DFT results

r2SCAN+D4 predicts that the (0001) facet of beta-trisilicon tetranitride (space group P6_3/m) (4.4 Å film) has a computed band gap of 1.69 eV. In the lab, bulk Si3N4 (amorphous) shows a band gap of 5.0 eV (298 K). HSE06 predicts that the (010) facet of monoclinic CdBiO2Br (space group P2_1/m) (6.3 Å film) has a computed band gap of 4.06 eV. In the lab, CdBiO2Br (alloy, I4/mmm) shows a band gap of 2.76 eV (nanostructure, diffuse reflectance). HSE06@PBE predicts that zinc-blende magnesium selenide (space group F-43m) has a computed band gap of 3.43 eV. In the lab, it shows a band gap of 4.05 eV (zinc blende, 300 K). HSE06@PBE predicts that the (0001) surface of beta-Ge3N4 (space group P63/m) (7.7 Å film) has a computed band gap of 2.06 eV. LDA predicts that the (010) facet of monoclinic ScMnAu4 (space group C2/m) (3.6 Å film) has a computed band gap of 0.00 eV. LDA gives a sheet of Bi3Sb3Se3Te2S4 a computed band gap of 0.66 eV. HSE06@PBE predicts that trigonal SiGeC2 (space group P31m) has a computed band gap of 1.36 eV. HSE03 gives trigonal Cu6BrF2I3 (space group P31m) a computed band gap of 0.91 eV. PBE gives the (110) facet of tetragonal TiVC2 (space group P4/mmm) (8.4 Å film) a computed band gap of 0.00 eV. PBEsol predicts that the (11-20) surface of ZnGeN2 (space group R3m) (6.4 Å film) has a computed band gap of 0.78 eV. In the lab, bulk ZnGeN2 (Pna21) shows a band gap of 3.3 eV (approximate value). r²SCAN gives a sheet of InSbSe3 a computed band gap of 0.99 eV. r²SCAN predicts that the (0001) facet of hexagonal ReFe3 (space group P6_3/mmc) (8.0 Å film) (remark: doubtful) has a computed band gap of 0.00 eV.